{"formula": "trigonal Pt1 S4 Sn1", "sg": "#164", "case": "+2.25% isotropic strain within the (0001) plane", "xc": "PET-OMAD-S+D3(BJ) (machine-learned potential)", "remark": "doubtful: it relaxed to a cell whose proportions differ from the given one's by over 8%", "average volume per atom [Å^3/atom]": 18}
{"formula": "trigonal ordered Sn0.375Ge0.375Si0.25", "sg": "#156", "xc": "PET-MAD-S 1.6 (machine-learned potential)", "average volume per atom [Å^3/atom]": 27}
{"formula": "infinite-layer CaFeO2", "sg": "#123", "xc": "DFT-PBEsol", "C12 [GPa]": 89.40, "C13 [GPa]": 57.95, "C33 [GPa]": 170.8, "C44 [GPa]": 60.50, "largest local spin magnetic moment μ_spin [Bohr magnetons]": 2.553, "ν_VRH": 0.230}
{"formula": "cubic magnesia", "sg": "#225", "case": "+2.4% isotropic strain within the (111) plane", "xc": "GW (G₀W₀@PBE)", "theoretical band gap E_g [eV]": 6.3, "measured": "unstrained MgO (rock salt, Fm-3m): band gap 7.83 eV"}
{"formula": "trigonal ordered Mg0.5Zn0.5O", "sg": "#156", "case": "+0.8% isotropic strain within the (0001) plane", "xc": "DFT-PBE", "relative change in the (0001) interplanar spacing [%]": -0.846}
{"formula": "4H-carborundum", "case": "ε_biax = +4.5% in the (0001) plane, all other strains zero", "xc": "DFT-PBEsol", "ΔE vs. the undeformed cell [meV per atom]": 71.74, "mean in-plane stress (negative in compression) [GPa]": 22.29}
{"formula": "orthorhombic Fe2 Mn1", "sg": "#69", "case": "+4.5% shear deformation between [001] and [100]", "xc": "AM05", "net magnetic moment μ [Bohr magnetons per atom]": 1.7}
{"formula": "orthorhombic Cr1 Hf1 Zr2", "sg": "#47", "xc": "MACE-MPA-0 (machine-learned potential)", "VRH shear modulus G [GPa]": 26.16, "Young's modulus (Voigt–Reuss–Hill average) [GPa]": 71.05, "ν_VRH": 0.358, "isotropic aggregate V_P [km s⁻¹]": 3.777, "transverse wave speed c_T in a polycrystalline solid [km s⁻¹]": 1.776, "elastic-constant Debye temperature T_D [K]": 216.8}